DFT results

Task: estimate the SCAN result for α-Cr (remark: doubtful).
Answer: electronic density of states near the Fermi level (within about 0.4 eV) 0.659 states/eV per atom

Q: What does SCAN give for Ge substituting for Si (12-fold site) in C49 TiSi2 [Cmcm] (25% Ge)?
A: The electronic density of states near the Fermi level (within about 0.4 eV) is 0.270 states/eV per atom.

Q: What does DFT (LDA) give for a neutral vacancy on the S sublattice (V_S) (next to 1 Ta and 2 Zr) in TaZrS4 [P2/m] (calculated in a cell of 24 atoms)?
A: The electronic density of states near the Fermi level (within about 0.4 eV) is 0.450 states/eV per atom.

Q: What does RPBE give for In2NAs [P3m1]?
A: The electronic density of states near the Fermi level (within about 0.4 eV) is 0.183 states/eV per atom.

Task: estimate the DFT-PBE result for Cd substituting for Ag in Heusler LiAg2Sn [Fm-3m] (1 in 16).
Answer: electronic density of states near the Fermi level (within about 0.4 eV) 0.251 states/eV per atom

Task: estimate the DFT (r2SCAN) result for In incorporated on the Ge sublattice (In_Ge) in GeSb2Te4 [R-3m] (substitution level 1/4).
Answer: electronic density of states near the Fermi level (within about 0.4 eV) 0.428 states/eV per atom

Q: What does PBE+D3 give for As substituting for P (next to 4 Si) in CuSi2P3 [P3m1] (1 in 12)?
A: The electronic density of states near the Fermi level (within about 0.4 eV) is 0.369 states/eV per atom.

Task: estimate the DFT-PBEsol result for Ba2IrO4 [I4/mmm].
Answer: electronic density of states near the Fermi level (within about 0.4 eV) 0.428 states/eV per atom

Task: estimate the LAK result for In incorporated on the Fe sublattice (In_Fe) (site 2 of 3) in MnFe5Se6 [P-3m1] (20% In doping).
Answer: electronic density of states near the Fermi level (within about 0.4 eV) 0.488 states/eV per atom, degree of spin polarisation around EF -35.31 %, M_tot per cell 9.225 μ_B and maximum site-projected spin moment 3.916 μ_B

Task: estimate the DFT (r2SCAN) result for Ni incorporated on the Ge sublattice (Ni_Ge) in ordered TiSi0.75Ge0.25 [Fmmm] (substitution level 1/4).
Answer: electronic density of states near the Fermi level (within about 0.4 eV) 0.566 states/eV per atom

Task: estimate the GFN1-xTB (tight binding) result for a neutral native S interstitial (S_i) in TiMoS4 [P-6m2] (calculated in a cell of 24 atoms) (remark: doubtful: it relaxed to a cell whose proportions differ from the given one's by over 8%).
Answer: electronic density of states near the Fermi level (within about 0.4 eV) 0.374 states/eV per atom

Q: What does DFT (LDA) give for Zr2Pt2Si3Ge [Pmm2]?
A: The electronic density of states near the Fermi level (within about 0.4 eV) is 0.510 states/eV per atom.

Q: What does revPBE give for Al3FeCo2Ni2 [I4mm]?
A: The electronic density of states near the Fermi level (within about 0.4 eV) is 0.549 states/eV per atom, the degree of spin polarisation around EF is -19.35 % and the maximum site-projected spin moment is 2.892 μ_B.

Q: What does r²SCAN+D3(BJ)-ATM give for Ru11Rh [Amm2]?
A: The electronic density of states near the Fermi level (within about 0.4 eV) is 0.790 states/eV per atom.

Task: estimate the DFT-PBE result for Ta2WMoS8 [Pmm2] (remark: doubtful).
Answer: electronic density of states near the Fermi level (within about 0.4 eV) 0.410 states/eV per atom

Q: What does LAK give for AgCuNiSn [Pmm2]?
A: The electronic density of states near the Fermi level (within about 0.4 eV) is 0.407 states/eV per atom.

Q: What does r²SCAN+rVV10 give for Hf2SSe2Te [P3m1] (remark: doubtful)?
A: The electronic density of states near the Fermi level (within about 0.4 eV) is 0.118 states/eV per atom.

Task: estimate the DFT-PBE result for Bi substituting for Si (next to 5 Co, 2 Ru and 6 Si) in RuCo3Si4 [R3] (25% Bi).
Answer: electronic density of states near the Fermi level (within about 0.4 eV) 0.567 states/eV per atom, M_tot per cell 0.000 μ_B and maximum site-projected spin moment 0.000 μ_B

Task: estimate the DFT (LDA) result for Ge substituting for Si in TiSi [Cmmm] (25% Ge).
Answer: electronic density of states near the Fermi level (within about 0.4 eV) 0.608 states/eV per atom

Q: What does DFT (LDA) give for P incorporated on the Sn sublattice (P_Sn) in ordered Sn0.25Ge0.75 [P3m1] (11.1% P doping)?
A: The electronic density of states near the Fermi level (within about 0.4 eV) is 0.156 states/eV per atom.

Q: What does DFT-PBEsol give for a neutral vacancy on the Sb sublattice (V_Sb) in SrCuSb [P63/mmc] (calculated in a cell of 24 atoms)?
A: The electronic density of states near the Fermi level (within about 0.4 eV) is 0.309 states/eV per atom.

Q: What does AM05 give for Ta incorporated on the Nb sublattice (Ta_Nb) (site 2 of 3) in HfNb3Al2C2 [P3m1] (substitution level 1/12)?
A: The electronic density of states near the Fermi level (within about 0.4 eV) is 0.346 states/eV per atom.

Task: estimate the WC result for AlB2-type HfB2 [P6/mmm].
Answer: electronic density of states near the Fermi level (within about 0.4 eV) 0.090 states/eV per atom

In the lab, CuCr4FeS8 (F-43m) shows an ordered moment of 3.06 μB (powder, for Fe, neutron diffraction).
Q: What does DFT (LDA) give for CuCr4FeS8 [F-43m] (remark: not the ground state)?
A: The electronic density of states near the Fermi level (within about 0.4 eV) is 0.678 states/eV per atom, the degree of spin polarisation around EF is -1.91 % and the maximum site-projected spin moment is 2.777 μ_B.